First-principles data

[PET-MAD-S 1.6 (machine-learned potential)] beta-MoSi2 in P6222: volume = 13.2 Å3/atom [experiment: MoSi2 (I4/mmm): volume 13.42 Å³/atom (diffraction)]